Simulation summary

Task: estimate the DFT (PBEsol) result for La2Mn2I (space group P-6m2).
Answer: volume 24.4 Å³/atom

Task: estimate the PET-OMat-S (machine-learned potential) result for In3Ga2Al2P7 (space group R3m) (ε_biax = +2.4% in the (10-10) plane).
Answer: volume 23.9 Å³/atom

Q: What does PET-MAD-S 1.6 (machine-learned potential) give for Ni4MgGe (space group P-6m2) (at 10 GPa)?
A: The volume is 11.1 Å³/atom.

Q: What does SevenNet-l3i5 (machine-learned potential) give for PbCd3Se2Te2 (space group Pm) (ε_biax = -0.8% in the (010) plane)?
A: The volume is 35.4 Å³/atom.

Q: What does PW91 give for SrCd3F8 (space group Pm-3m)?
A: The volume is 14.4 Å³/atom.

Q: What does DFT (PBEsol) give for Ti2NbTa2C5 (space group R3m)?
A: The volume is 10.6 Å³/atom.

Task: estimate the PET-MAD-S 1.6 (machine-learned potential) result for Sc2In3AlN6 (space group Fmmm) (ordering with Fmmm symmetry, 67% of pairs unlike).
Answer: volume 11.5 Å³/atom

Task: estimate the r2SCAN meta-GGA result for Sr2HfNbO6 (space group P4/mmm).
Answer: volume 13.5 Å³/atom

Q: What does PET-MAD-S 1.6 (machine-learned potential) give for BaCdBiF (space group P4/nmm) (-2% uniaxial strain along [001])?
A: The volume is 26.8 Å³/atom.

Task: estimate the PET-MAD-S 1.6 (machine-learned potential) result for rock salt LuS.
Answer: volume 19.4 Å³/atom
As measured, it has a volume of 19.21 Å³/atom (diffraction).

Q: What does rev-vdW-DF2 give for MgSnO2 (space group P2_1/m)?
A: The volume is 16.2 Å³/atom.

Q: What does DFT (PBE) give for Mg4TiN4 (space group P-43m)?
A: The volume is 12.6 Å³/atom.